Calculations on Sc3AlIn2N6 (space group P31m) with r²SCAN yield a lattice parameter a of 6.031 Å and a lattice parameter c of 5.297 Å. With LDA, we obtain for Pb5S4Se (space group I4/mmm) a lattice parameter a of 4.160 Å, a lattice parameter c of 29.39 Å, a D<sub>calc</sub> of 8.118 g/cm3, a mean nearest-neighbor separation of 2.915 Å and a separation of the closest pair of atoms of 2.898 Å. With PBEsol, we obtain for an Al atom occupying a Hg lattice site (site 2 of 2) in hexagonal Li<sub>3</sub>Mg<sub>3</sub>Hg<sub>2</sub> (space group P-6m2) (1 in every 6 substituted) a lattice parameter a of 6.027 Å, a lattice parameter c of 4.797 Å, an average bond length at the dopant site (12 nearest neighbors) of 2.957 Å and a relative change in mean atomic volume of -0.043 %. With PBEsol, we obtain for a P atom occupying a Sb lattice site in trigonal InSb (space group P3m1) (1 in every 18 substituted) a lattice parameter a of 4.574 Å, a lattice parameter c of 7.531 Å, an average bond length at the dopant site (4 nearest neighbors) of 2.605 Å and a relative change in mean atomic volume of -1.726 %. Calculations on hexagonal LuThAl<sub>6</sub> (space group P-6m2) with r²SCAN yield a lattice parameter a of 6.363 Å, a lattice parameter c of 4.565 Å, a D<sub>calc</sub> of 5.901 g/cm3, a mean nearest-neighbor separation of 2.825 Å and a separation of the closest pair of atoms of 2.691 Å. With PBE, we obtain for Sn substituting for Al in Zr2AlN (space group P63/mmc) (1 in 8) a lattice parameter a of 3.254 Å, a lattice parameter c of 14.48 Å, an average bond length at the dopant site (12 nearest neighbors) of 3.139 Å and a relative change in mean atomic volume of 0.608 %. Calculations on trigonal ordered MoS<sub>0.25</sub>Se<sub>0.25</sub>Te<sub>1.5</sub> (space group P3m1) with r²SCAN+rVV10 yield a lattice parameter a of 3.466 Å and a lattice parameter c of 27.67 Å. Measurements on MoP (P-6m2) find a = 3.23, c = 3.2 Å (WC type) and a density of 7.34 g/cm³ (hexagonal, 298 K). With PBE, we obtain for MoP (space group P-6m2) a lattice parameter a of 3.240 Å, a lattice parameter c of 3.193 Å, a D<sub>calc</sub> of 7.262 g/cm3, a mean nearest-neighbor separation of 2.459 Å and a separation of the closest pair of atoms of 2.459 Å. In experiments on FeCo2In (Fm-3m), a = 5.716 Å (diffraction). With PBEsol, we obtain for Heusler FeCo<sub>2</sub>In a lattice parameter a of 5.890 Å, a D<sub>calc</sub> of 9.381 g/cm3, a mean nearest-neighbor separation of 2.550 Å and a separation of the closest pair of atoms of 2.550 Å. Calculations on GeBiSbTe4 (space group C2/m) with r²SCAN yield a lattice parameter a of 26.72 Å, a lattice constant b of 4.304 Å, a lattice parameter c of 7.526 Å, a D<sub>calc</sub> of 7.048 g/cm3, a mean nearest-neighbor separation of 2.996 Å and a cell angle beta (conventional cell) of 95.79 degrees. Calculations on monoclinic ScSb<sub>3</sub>Se<sub>2</sub>Te<sub>4</sub> (space group Pm) with PBE+D3(BJ) yield a lattice parameter a of 7.218 Å, a lattice constant b of 4.107 Å, a lattice parameter c of 10.08 Å, a D<sub>calc</sub> of 6.178 g/cm3, a mean nearest-neighbor separation of 2.838 Å and a cell angle beta (conventional cell) of 104.1 degrees. With PBEsol, we obtain for rhombohedral GaAlNAs (space group R3m) a lattice parameter a of 3.570 Å and a lattice parameter c of 17.95 Å. With PBEsol, we obtain for a Ga atom occupying a Si lattice site in sinoite (Si<sub>2</sub>N<sub>2</sub>O) (1 in every 12 substituted) a lattice parameter a of 9.018 Å, a lattice constant b of 5.550 Å, a lattice parameter c of 4.915 Å, an average bond length at the dopant site (4 nearest neighbors) of 1.864 Å and a relative change in mean atomic volume of 2.476 %. As measured, unstrained LiCoO2 (alpha-NaFeO2 type, R-3m) has a = 2.816, c = 14.056 Å. With PBE, we obtain for layered LiCoO2 (space group R-3m, no. 166) (at a (0001) biaxial strain of +2%) a lattice parameter a of 2.905 Å and a lattice parameter c of 13.86 Å. With PBEsol, we obtain for a Cd atom occupying an In lattice site in orthorhombic InSe (space group Pnnm) (1 in every 16 substituted) a lattice parameter a of 4.359 Å, a lattice constant b of 11.19 Å, a lattice parameter c of 4.095 Å, an average bond length at the dopant site (4 nearest neighbors) of 2.734 Å and a relative change in mean atomic volume of -2.101 %. With PBEsol, we obtain for tetragonal Ni<sub>2</sub>CdO<sub>4</sub> (space group I4<sub>1</sub>/a) a lattice parameter a of 6.056 Å and a lattice parameter c of 8.220 Å. With PBE, we obtain for rhombohedral ordered ZnS<sub>0.5</sub>Se<sub>0.25</sub>Te<sub>0.25</sub> (space group R3m) a lattice parameter a of 4.036 Å and a lattice parameter c of 39.57 Å. Calculations on an In atom occupying a Hf lattice site in tetragonal ordered Hf<sub>0.25</sub>Zr<sub>0.75</sub>O<sub>2</sub> (space group P-4m2) (1 in every 4 substituted) with PBE yield a lattice parameter a of 3.625 Å, a lattice parameter c of 10.56 Å, an average bond length at the dopant site (4 nearest neighbors) of 2.136 Å and a relative change in mean atomic volume of 0.952 %. Experimentally, SiS2 (Ibam) has a = 5.564 Å (structure determination, on the paper's own axes). Calculations on orthorhombic SiS<sub>2</sub> (space group Ibam) with r²SCAN+D3(BJ) yield a lattice parameter a of 5.490 Å, a lattice constant b of 9.615 Å and a lattice parameter c of 5.516 Å. In the lab, Zr3Au (Pm-3n) shows a = 5.482 Å (A15). With PBEsol, we obtain for A15 Zr3Au (space group Pm-3n) a lattice parameter a of 5.448 Å. Calculations on a Nb atom occupying a Zr lattice site in tetragonal ZrGeO<sub>4</sub> (space group I-4m2) (1 in every 5 substituted) with LDA yield a lattice parameter a of 3.790 Å, a lattice parameter c of 10.15 Å, an average bond length at the dopant site (6 nearest neighbors) of 2.002 Å and a relative change in mean atomic volume of -0.384 %. Calculations on an As atom occupying a Ge lattice site (site 4 of 4) in orthorhombic ordered Sn<sub>1.5</sub>Si<sub>1.5</sub>Ge<sub>2</sub>C (space group Pmm2) (25% As doping) with r²SCAN yield a lattice parameter a of 3.869 Å, a lattice constant b of 3.846 Å, a lattice parameter c of 16.30 Å, an average bond length at the dopant site (4 nearest neighbors) of 2.537 Å and a relative change in mean atomic volume of 0.861 %. Experimentally, MnMoO4 (α, C2/m) has a density of 4.178 g/cm³ (from lattice constants). Calculations on monoclinic MnMoO<sub>4</sub> (space group P2/c) with LDA (remark: not the ground state) yield a lattice parameter a of 4.454 Å, a lattice constant b of 5.410 Å, a lattice parameter c of 4.741 Å, a D<sub>calc</sub> of 6.249 g/cm3, a mean nearest-neighbor separation of 1.867 Å and a cell angle beta (conventional cell) of 91.07 degrees. Calculations on a Si atom occupying an As lattice site in tetragonal ordered InAs<sub>0.5</sub>P<sub>0.5</sub> (space group P-4m2) (1 in every 8 substituted) with PBE yield a lattice parameter a of 4.286 Å, a lattice parameter c of 6.075 Å, an average bond length at the dopant site (4 nearest neighbors) of 2.584 Å and a relative change in mean atomic volume of -0.392 %. Calculations on a thin film exposing the (0001) face of AuAg<sub>3</sub> (around 7 Å in thickness) with PBE yield a lattice parameter a of 5.858 Å, a mean nearest-neighbor separation of 2.921 Å and a distance between the outermost atomic planes of 4.797 Å. As measured, BAs (F-43m) has a = 4.78 Å (zincblende, 298 K) and a density of 5.22 g/cm³. Calculations on zincblende BAs with PBEsol yield a lattice parameter a of 4.780 Å, a D<sub>calc</sub> of 5.212 g/cm3, a mean nearest-neighbor separation of 2.070 Å and an average distance from As to its 4 nearest neighbors of 2.070 Å. With PBEsol, we obtain for a Zr atom occupying a Ti lattice site in L10 TiAl (25% Zr doping) a lattice parameter a of 2.845 Å, a lattice parameter c of 4.097 Å, an average bond length at the dopant site (12 nearest neighbors) of 2.862 Å and a relative change in mean atomic volume of 5.080 %. When HSnPO3 (Cc) is measured, a = 7.076, b = 12.347, c = 4.682 Å (295 K, X-ray diffraction, on the paper's own axes). Calculations on monoclinic HSnPO<sub>3</sub> (space group Cc) with r²SCAN+rVV10 yield a lattice parameter a of 7.038 Å, a lattice constant b of 12.04 Å, a lattice parameter c of 4.643 Å, a D<sub>calc</sub> of 3.995 g/cm3, a mean nearest-neighbor separation of 1.588 Å and a cell angle beta (conventional cell) of 122.9 degrees. Calculations on InGa3S6 (space group R3) with PBE yield a lattice parameter a of 6.327 Å and a lattice parameter c of 17.10 Å. With PBEsol, we obtain for Ti4BNS2 (space group P-3m1, no. 164) a lattice parameter a of 3.194 Å and a lattice parameter c of 11.12 Å. Calculations on a Te atom occupying a P lattice site in cubic NbFeP (space group F-43m) (12.5% Te doping) with r²SCAN yield a lattice parameter a of 5.583 Å, an average bond length at the dopant site (4 nearest neighbors) of 2.473 Å and a relative change in mean atomic volume of 3.081 %. Calculations on trigonal In<sub>2</sub>BAs<sub>3</sub> (space group P3m1) with PBEsol yield a lattice parameter a of 4.001 Å, a lattice parameter c of 10.05 Å, a D<sub>calc</sub> of 5.544 g/cm3, a mean nearest-neighbor separation of 2.359 Å and a separation of the closest pair of atoms of 2.048 Å.